Simulation summary

Q: What does MACE-MPA-0 (machine-learned potential) give for NaSn3 in No. 221?
A: The V/N is 26.6 Å³ per atom.

Q: What does PBEsol give for Ga4NAs3 in No. 160?
A: The calculated band gap is 0.00 eV.

Q: What does optB88-vdW give for ZrS2 in P63mc?
A: The isotropic shear modulus μ (Hill approximation) is 22.48 GPa, the isotropic Young's modulus in the Voigt–Reuss–Hill (VRH) scheme is 56.97 GPa, the elastic modulus C11 is 135.6 GPa, the elastic modulus C12 is 30.38 GPa and the elastic modulus C13 is 12.91 GPa.

Q: What does HSEsol give for YPb2TaO6 in No. 25?
A: The calculated smallest direct gap is 3.511 eV.

Q: What does PBEsol give for Ce2AsN2 in No. 139 (pressurized to 2 GPa)?
A: The V/N is 18.2 Å³ per atom.

Q: What does PET-OMat-S+D3(BJ) (machine-learned potential) give for HfZrO4 in P-3m1?
A: The V/N is 13.8 Å³ per atom.

Task: estimate the PBEsol result for TiHf2O6 in No. 21 (+3.6% shear deformation between [100] and [010]).
Answer: strain energy 1.541 meV atom⁻¹ and shearing stress (τ) 0.603 GPa

Task: estimate the PBEsol result for Zr6FeTe2 in No. 189 (+2.25% shear deformation between [0001] and [11-20]).
Answer: DOS near EF (about ±0.2 eV) 0.855 states/eV per atom, strain energy 2.553 meV atom⁻¹ and shearing stress (τ) 1.741 GPa

Q: What does PBEsol give for Nb3Mo3Al2 in No. 155?
A: The length of lattice vector a is 7.122 Å, the c-axis length is 8.688 Å, the mass density is 8.101 g/cm^3, the mean NN distance is 2.584 Å, the smallest first-neighbour distance of molybdenum is 2.515 Å and the d_max from Mo to its first coordination shell is 3.088 Å.

Q: What does LDA give for GaAl3N4 in Pm (+2% biaxial strain in the (010) plane, other dimensions held)?
A: The me* is 0.27 m₀.

Q: What does PET-MAD-S 1.6 (machine-learned potential) give for delta-MoN in No. 186 (+2.25% axial strain in the [0001] direction)?
A: The V/N is 10.1 Å³ per atom.
Experimentally, unstrained MoN (P63mc) has a volume of 10.01 Å³/atom (diffraction).

Task: estimate the PBEsol result for CuSbOSe in No. 160.
Answer: length of lattice vector a 3.944 Å, c-axis length 16.10 Å, mass density 6.439 g/cm^3, mean NN distance 2.253 Å, smallest first-neighbour distance of antimony 2.277 Å and d_max from Sb to its first coordination shell 2.277 Å

Task: estimate the PBE result for InGaN2 in Cm (+1% uniaxial strain along [010]).
Answer: me* 0.05 m₀

Q: What does r2SCAN give for ordered Ge0.625Si0.375 in No. 8?
A: The V/N is 21.7 Å³ per atom.

Task: estimate the optB88-vdW result for TiN in Fm-3m (on the lattice of HfN).
Answer: elastic modulus C44 134.5 GPa, isotropic Poisson ratio (VRH) 0.155, vL (polycrystal) 7.527 km s⁻¹, S-wave velocity of the polycrystalline material 4.810 km s⁻¹ and Debye characteristic temperature from elastic data 696.8 K
In experiments on unstrained TiN (B1, Fm-3m), the Debye temperature is 636 K (calorimetric, computed per mole of metal atoms only, low-temperature specific heat). In experiments on unstrained TiN (cubic, Fm-3m), the Poisson's ratio is 0.19.

Q: What does PBE+D3(BJ) give for ordered NaCl0.8Br0.2 in No. 166 (+2.4% (11-20) biaxial strain)?
A: The calculated smallest direct gap is 4.073 eV.